Simulation summary

W$_{3}$O$_{8}$(SO$_{4}$) [P2$_{1}$/c], (100) slab by r2SCAN+rVV10 → E$_{vac}$ − E$_{VBM}$ (semilocal DFT) 9.63 eV, semilocal electron affinity χ = E$_{vac}$ − E$_{C}$ 8.04 eV
D019 MoIr$_{3}$ by DFT (r2SCAN) → volume 14 A^3/atom [experimental value: volume = 14.29 Å³/atom (diffraction)]
Ra$_{4}$GeTe$_{2}$ [I-42d] by r2SCAN+rVV10 → ΔH$_{f}$ -1.3 eV atom⁻¹
LiTcO$_{4}$ [P-1] by hybrid DFT (HSE06) → calculated minimum direct energy gap 4.81 eV
Ir$_{3}$Se$_{6}$Br$_{2}$ [R-3] by DFT (r2SCAN) → total magnetic moment per atom 0.0 μB per atom
Sm6Ge3Se14 [P3], (10-10) surface by band alignment in G0W0 (on r2SCAN's bands) (remark: 4f levels left out) → G0W0 ionization potential of the most stable surface 5.58 eV, G0W0 electron affinity 3.64 eV
(001) HgIn$_{2}$SiSe$_{4}$S$_{2}$ surface [P-4] by r2SCAN+rVV10 → E$_{vac}$ − E$_{VBM}$ (semilocal DFT) 6.37 eV, semilocal electron affinity χ = E$_{vac}$ − E$_{C}$ 5.30 eV
BaTi3SbAs3 [Fmmm] by r2SCAN+rVV10 → density 5.99 g cm⁻³, decomposition energy (negative if stable) 87 meV per atom, cohesive energy of the solid 4.65 eV atom⁻¹, DOS at the Fermi level 0.44 per eV per atom